First-principles data

monazite CePO4 was studied in HSEsol, where its a-axis length equals 6.410 Å, its b-axis lattice constant equals 6.985 Å, its unit cell dimension c equals 8.135 Å and its beta equals 126.13 deg. When it is measured, b = 7.016 Å (diffraction, on the paper's own axes).

orthorhombic PtSi in Pnma was studied in optB88-vdW, where its a-axis length equals 5.709 Å, its b-axis lattice constant equals 3.642 Å and its unit cell dimension c equals 5.995 Å. When it is measured, a = 5.595, b = 3.603, c = 5.932 Å (diffraction, on the paper's own axes).

Within r2SCAN0, NbS2Cl2 in C2/m is found to have an a-axis length of 6.299 Å, a b-axis lattice constant of 11.059 Å, a unit cell dimension c of 7.043 Å and a beta of 110.86 deg. In experiments on it, a = 6.278, b = 11.091, c = 6.693 Å (crystal structure determination, on the paper's own axes).

rock-salt CaS in Fm-3m, #225 was studied in PBE0, where its a-axis length equals 5.696 Å. When CaS (Fm-3m) is measured, a = 5.686 Å (face-centred cubic).

rock-salt PdH was studied in DFT (PBE), where its a-axis length equals 4.132 Å. In the lab, it shows a = 4.09 Å.

CsSnI3 in Pnma, #62 was studied in BLYP (remark: it relaxed far from the starting structure), where its a-axis length equals 9.205 Å, its b-axis lattice constant equals 12.824 Å and its unit cell dimension c equals 8.958 Å. Measurements on it find a = 10.35, b = 4.763, c = 17.684 Å (300 K, X-ray diffraction, on the paper's own axes).

Within DFT (PBE), LiZnP in F-43m is found to have an a-axis length of 5.748 Å. As measured, LiZnP (F-43m) has a = 5.76 Å (filled zincblende).

Y5Pb3 in P63/mcm, #193 was studied in LAK, where its a-axis length equals 9.173 Å and its unit cell dimension c equals 6.764 Å.

Within HSE06+D3, K2ZnSn2Se6 in P4/ncc, #130 is found to have an a-axis length of 7.992 Å and a unit cell dimension c of 19.387 Å. Experiment gives it a = 8.151, c = 19.57 Å (293 K, diffraction).

skutterudite CoSb3 was studied in r2SCAN meta-GGA, where its a-axis length equals 9.060 Å. Experimentally, it has a = 9.039 Å.

Sn4As3 in R-3m was studied in rev-vdW-DF2, where its a-axis length equals 4.128 Å and its unit cell dimension c equals 36.455 Å. Experiment gives it a = 4.09, c = 36.06 Å (laitakarite type).

X2-Y2SiO5 in C2/c, #15 was studied in r2SCAN+D3, where its a-axis length equals 14.400 Å, its b-axis lattice constant equals 6.701 Å, its unit cell dimension c equals 10.378 Å and its beta equals 122.22 deg. In the lab, it shows a = 14.406, b = 6.728, c = 10.421 Å (diffraction, on the paper's own axes).

sigma-Ta2Al was studied in SCAN, where its a-axis length equals 9.837 Å and its unit cell dimension c equals 5.152 Å. In the lab, it shows a = 9.828, c = 5.232 Å (Nb2Al type).

Within optB86b-vdW, argyrodite-type Ag7AsS6 is found to have an a-axis length of 10.450 Å. Measurements on it find a = 10.475 Å (diffraction).

Within PBE0, RbAuI3 in C2/m, #12 is found to have an a-axis length of 13.291 Å, a b-axis lattice constant of 7.969 Å, a unit cell dimension c of 9.340 Å and a beta of 115.19 deg. Measurements on it find a = 13.447, b = 7.873, c = 8.767 Å (single crystal, 200 K, single-crystal X-ray diffraction, on the paper's own axes).

LiGaSe2 in Pna21 was studied in r2SCAN+D4, where its a-axis length equals 6.846 Å, its b-axis lattice constant equals 8.227 Å and its unit cell dimension c equals 6.557 Å. Measurements on it find a = 6.832, b = 8.237, c = 6.535 Å (diffraction, on the paper's own axes).

Within BLYP, beta-K2SO4-type Ba2SiO4 is found to have an a-axis length of 7.634 Å, a b-axis lattice constant of 5.968 Å and a unit cell dimension c of 10.528 Å. As measured, it has a = 7.507, b = 5.811, c = 10.22 Å (powder XRD, on the paper's own axes).

orthorhombic ZnSiN2 in Pna21 was studied in r2SCAN meta-GGA, where its a-axis length equals 5.235 Å, its b-axis lattice constant equals 6.254 Å and its unit cell dimension c equals 5.022 Å. In experiments on it, a = 5.246, b = 6.28, c = 5.022 Å (powder XRD, on the paper's own axes).

K2O2 in Cmce, #64 was studied in AM05, where its a-axis length equals 6.719 Å, its b-axis lattice constant equals 6.983 Å and its unit cell dimension c equals 6.488 Å. As measured, it has a = 6.736, b = 7.001, c = 6.479 Å (diffraction, on the paper's own axes).

Cd12Ge17B8O58 in P-4, #81 was studied in DFT (PBE), where its a-axis length equals 15.159 Å and its unit cell dimension c equals 4.776 Å. In experiments on it, a = 14.928, c = 4.697 Å (293 K, diffraction).

monoclinic WO3 in P21/c, #14 was studied in r2SCAN+rVV10, where its a-axis length equals 7.382 Å, its b-axis lattice constant equals 7.351 Å, its unit cell dimension c equals 10.428 Å and its beta equals 133.49 deg. In experiments on it, a = 7.297, b = 7.528, c = 7.68 Å (monoclinic, powder, P21/n setting, XRD Rietveld refinement, on the paper's own axes).

Within BEEF-vdW, Gd3Ga5O12 in Ia-3d, #230 is found to have an a-axis length of 12.565 Å. In experiments on it, a = 12.376 Å (garnet, flux grown).

WAl4 in Cm, #8 was studied in revPBE, where its a-axis length equals 5.302 Å, its b-axis lattice constant equals 17.899 Å, its unit cell dimension c equals 5.266 Å and its beta equals 99.99 deg.

Within DFT (PBE), chalcopyrite AgAlS2 in I-42d, #122 is found to have an a-axis length of 5.741 Å and a unit cell dimension c of 10.512 Å. As measured, AgAlS2 (I-42d) has a = 5.707, c = 10.28 Å (chalcopyrite, 298 K).